When 87R-silicon carbide (space group R3m) ((112̄0) biaxial strain, ε∥ = +2.4%, ε⊥ = 0) is calculated with PBEsol, the E_strain is 20.54 meV per atom and the average of the two in-plane principal stresses (tension taken as positive) is 12.66 GPa.
When iodine pentafluoride (space group Cmc2₁) is calculated with LDA (remark: doubtful), the average electron effective mass is 1.74 m_0.
When MoCoNi₂Si₅ (space group Imm2) is calculated with PBEsol, the ΔHf is -0.4 eV atom⁻¹.
When BaYCu₂Sn₂ (space group P3̄m1) is calculated with HSE12s, the calculated electronic band gap is 0.0 eV.
When Ca₈Co (space group Fm3̄m) (uniaxial strain ∥ [110]: +0.75%) is calculated with LDA (remark: doubtful), the D(E) averaged from about 0.2 eV below to about 0.2 eV above EF is 0.810 states/eV per atom.
When Lu2InGa2N5 (space group I4mm) is calculated with PET-OMAD-S (machine-learned potential) (remark: without LO-TO splitting), the highest-frequency Γ mode without LO–TO splitting is 711 1/cm.
We ran vdW-DF-C09 on ordered Sb₄Se₀.₅S₂.₅ (space group C2/m) (remark: doubtful: it includes the strain energy of another functional's geometry) and found that its ΔHf is -0.3 eV atom⁻¹.
When La₃Zn₂Cd₄ (space group C2/m) is calculated with SevenNet-0 (machine-learned potential), the bulk modulus is 45 GPa.
Experiment gives AgInSe2 (I-42d) a formation enthalpy of -0.6265 eV/atom. When AgInSe2 (space group Ama2) is calculated with MACE-MPA-0 (machine-learned potential), the ΔHf is -0.4 eV atom⁻¹.
When TiIrCo₄ (space group F4̄3m) is calculated with PET-OMat-S (machine-learned potential), the minimum optical phonon frequency ω_min at the Γ point (imaginary modes negative) is 106.2 1/cm.
When ZrFe2B4 (space group Immm) is calculated with BEEF-vdW, the D(E) averaged from about 0.2 eV below to about 0.2 eV above EF is 0.626 states/eV per atom, the spin polarisation of the electronic states near the Fermi level is -60.52 % and the max. atomic spin moment ms is 1.230 Bohr magnetons.
We ran MACE-MPA-0 (machine-learned potential) on KNaNpCl₆ (space group Cm) and found that its minimum optical phonon frequency ω_min at the Γ point (imaginary modes negative) is 22.33 1/cm.
Experiment gives C2H12B2N2 (P21/c) a volume of 7.55 Å³/atom (100 K, diffraction). We ran rVV10 on C₂H₁₂B₂N₂ (space group P2₁/c) and found that its cell volume per atom is 7 Å³ per atom.
We ran PBEsol on MnFe5Cd4 (space group P4/mmm) (remark: doubtful) and found that its minimum optical phonon frequency ω_min at the Γ point (imaginary modes negative) is 47.40 1/cm.
When SiO2 (space group P212121) (-0.5% biaxial strain in the (001) plane) is calculated with non-SCC DFTB (tight binding), the E_strain is 0.087 meV per atom and the average of the two in-plane principal stresses (tension taken as positive) is -0.254 GPa.
We ran SevenNet-l3i5 (machine-learned potential) on RuCu2Al3 (space group P-3m1) and found that its minimum optical phonon frequency ω_min at the Γ point (imaginary modes negative) is 112.1 1/cm.
We ran GAM on antiperovskite tetracobalt nitride (ε_biax = +2.25% in the (001) plane) and found that its cell volume per atom is 11 Å³ per atom.
When K₂MnS₂ (space group Ibam) is calculated with r²SCAN0, the net magnetization is 1.0 μ_B/atom.
We ran HISS on CaLuSeS (space group P4mm) and found that its D(E) averaged from about 0.2 eV below to about 0.2 eV above EF is 0.237 states/eV per atom.
We ran HSE06 on YAuCu4 (space group F-43m) and found that its calculated electronic band gap is 0.0 eV.
When SrAg₂AuGa₄ (space group I4/mmm) (uniaxial strain ∥ [001]: +1.2%) is calculated with PBEsol, the cell volume per atom is 20 Å³ per atom.
When MnB4 (space group Immm) is calculated with r²SCAN+SOC, the net magnetization is 0.1 μ_B/atom.
When Ga₂Al₄AsBi₅ (space group P3m1) ((112̄0) biaxial strain, ε∥ = +2%, ε⊥ = 0) is calculated with MACE-MPA-0 (machine-learned potential), the E_strain is 7.695 meV per atom and the average of the two in-plane principal stresses (tension taken as positive) is 1.856 GPa.
When La2InGa (space group P4/mmm) is calculated with LDA, the D(E) averaged from about 0.2 eV below to about 0.2 eV above EF is 0.630 states/eV per atom and the ⟨vF⟩ is 3.223 10⁵ m/s.